Within PET-OMat-S (machine-learned potential), Hf2ZrTaO8 (space group Amm2) (-4.5% uniaxial strain along [010]) is found to have a cell volume per atom of 11.0 A^3/atom.
Within PW91, indium gallium aluminum selenide (In$_2$GaAlSe$_6$) (space group P$\bar{6}$m2) (external pressure of 1 GPa) is found to have a cell volume per atom of 25.0 A^3/atom.
Within GGA-PBE, zinc cadmium telluride (ZnCdTe$_2$) (space group P3m1) (uniaxially strained by -1.5% along [11$\bar{2}$0]) is found to have a cell volume per atom of 32.7 A^3/atom.
Within PET-MAD-S 1.6 (machine-learned potential), intermetallic Lu$_2$AgTl (space group Fm$\bar{3}$m) is found to have a cell volume per atom of 23.5 A^3/atom.
Within GGA-PBE, Cd4GeS6 (space group Cc) is found to have a cell volume per atom of 24.8 A^3/atom. As measured, it has a volume of 23.06 Å³/atom (293 K, diffraction).
B2 AuZn was studied in LDA, where its cell volume per atom equals 14.9 A^3/atom. In the lab, AuZn (Pm-3m) shows a volume of 15.58 Å³/atom (diffraction).
GeTiO$_4$ (space group P6$_3$) was studied in PET-OMat-S (machine-learned potential), where its cell volume per atom equals 22.1 A^3/atom.
Within GGA-PBE, cubic SrSnO3 (space group Pm-3m) is found to have a cell volume per atom of 13.9 A^3/atom. Experiment gives SrSnO3 (Pnma) a volume of 13.07 Å³/atom (diffraction).
Mg$_5$S$_3$Se$_2$ (space group R3m) was studied in GGA-PBEsol, where its cell volume per atom equals 23.9 A^3/atom.
Within r²SCAN, CrB (space group Cmcm) (+1% uniaxial strain along [010]) is found to have a cell volume per atom of 8.3 A^3/atom. As measured, unstrained CrB (Cmcm) has a volume of 8.50 Å³/atom (diffraction).
Within GGA-PBEsol, chromium tantalum sulfide (CrTaS$_4$) (space group Cmmm) (uniaxially strained by -0.75% along [010]) is found to have a cell volume per atom of 18.3 A^3/atom.
SiO$_2$ (space group I4/mmm) (external pressure of 12 GPa) was studied in non-SCC DFTB (tight binding), where its cell volume per atom equals 15.5 A^3/atom. Measurements on SiO2 (P3221) at ambient pressure find a volume of 12.56 Å³/atom (diffraction).
Bi4S3Te3 (space group R3m) (+1.5% biaxial strain in the (001) plane) was studied in PBE+D3(BJ), where its cell volume per atom equals 29.5 A^3/atom.
Within GGA-PBEsol, magnesium mercury zinc telluride (MgHg$_3$ZnTe$_5$) (space group Imm2) ((100)-plane biaxial strain: -1.5%) is found to have a cell volume per atom of 32.4 A^3/atom.
Within LDA, cobalt cadmium zinc oxide (CoCdZn$_4$O$_6$) (space group R3) is found to have a cell volume per atom of 12.0 A^3/atom.
Within r²SCAN, cubic double perovskite Sr$_2$GaSbO$_6$ is found to have a cell volume per atom of 12.3 A^3/atom.